First-principles data

| Compound | Symmetry | Case | measured | Method | Result |
|---|---|---|---|---|---|
| CsBa3 | Fm-3m | start: r²SCAN | - | G₀W₀@r2SCAN | τ$_{e}$ at 2 eV (G₀W₀) 1.8 fs; electron inelastic mean free path λ at 2 eV in the G0W0 approximation 0.6 nm; τ$_{h}$ at 2 eV (G₀W₀) 0.7 fs; hole IMFP at 2 eV (G0W0) 0.3 nm; electron inelastic mean free path λ at 5 eV in the G0W0 approximation 0.2 nm |
| Cd3(AsO4)2 | P21/c | - | - | r2SCAN | mass per unit volume 5.56 g/cm³; E$_{compound}$ − E$_{competing}$ phases -28 meV per atom; cohesive energy 3.87 eV per atom |
| TiZr$_{15}$Zn$_{16}$N$_{32}$ | P3m1 | - | - | r2SCAN | ε$_{s}$ 40.6 |
| MoWTe$_{4}$ | Cm | - | - | r2SCAN | net spin moment 0.00 μB per atom |
| CuO | Pbcm | - | CuO (C2/c): volume = 10.11 Å³/atom (diffraction) | r2SCAN+U | cell volume per atom 10.1 Å³/atom |
| Zr3GaO | Cmcm | - | - | r2SCAN | London penetration depth λ$_{L}$ in the clean limit 70 nm; intrinsic coherence length ξ$_{0}$ (r²SCAN, SOC-corrected where applicable) 434 nm; λ × mean-squared phonon energy from r2SCAN (SOC correction included, if any) 252 meV²; Allen-Dynes logarithmic average frequency ω$_{ln}$ (r2SCAN, any SOC correction included) 19.1 meV |
| In2ON | P4/mmm | - | - | r2SCAN | net spin moment 0.00 μB per atom |
| LaPrB$_{2}$O$_{6}$ | P2$_{1}$/m | - | - | HSE06 | cell volume per atom 12.7 Å³/atom |